{"formula": "trigonal TaTiC", "sg": "P3m1, #156", "case": "on the lattice of TaVC", "xc": "WC", "DOS within ~0.2 eV of E_F [states/eV per atom]": 0.833, "mean carrier speed at the Fermi energy [10⁵ m/s]": 3.081}
{"formula": "α-Ta", "case": "+3% biaxial strain in the (001) plane", "xc": "optB88-vdW", "DOS within ~0.2 eV of E_F [states/eV per atom]": 1.447, "mean carrier speed at the Fermi energy [10⁵ m/s]": 5.440, "intraband plasma frequency ω_p (isotropic average) [eV]": 8.639, "bare in-plane plasma frequency ω_p,ab [eV]": 8.345, "Drude plasma energy ħω_p along the c axis [eV]": 9.198, "direction-averaged resistivity scaling figure of merit (ρ_0λ) [10⁻¹⁶ Ω m²]": 4.296, "measured": "unstrained Ta (Im-3m): plasma energy = 7.2 eV (295 K, Drude fit), plasma energy = 6.2 eV"}
{"formula": "CsCl-type RuGa", "case": "at 6 GPa", "xc": "r2SCAN", "DOS within ~0.2 eV of E_F [states/eV per atom]": 0.822, "mean carrier speed at the Fermi energy [10⁵ m/s]": 5.100}
{"formula": "Sc2YN3", "sg": "I4/mmm", "xc": "TPSS", "DOS within ~0.2 eV of E_F [states/eV per atom]": 0.019}
{"formula": "L12 ScAl3", "case": "at 5 GPa", "xc": "PBE", "DOS within ~0.2 eV of E_F [states/eV per atom]": 0.302, "mean carrier speed at the Fermi energy [10⁵ m/s]": 7.794}
{"formula": "tetragonal LaRh2B2C", "sg": "I4/mmm, #139", "xc": "WC", "DOS within ~0.2 eV of E_F [states/eV per atom]": 0.384}
{"formula": "TaW3", "sg": "P4/mmm", "xc": "PBE", "DOS within ~0.2 eV of E_F [states/eV per atom]": 0.364, "mean carrier speed at the Fermi energy [10⁵ m/s]": 7.715}
{"formula": "shandite-type Ni3Sn2S2", "case": "-1.2% uniaxial strain along [0001]", "xc": "r2SCAN", "DOS within ~0.2 eV of E_F [states/eV per atom]": 0.420, "elastic strain energy [meV atom⁻¹]": 1.072, "longitudinal stress in uniaxial tension (+) or compression (−) [GPa]": -1.791}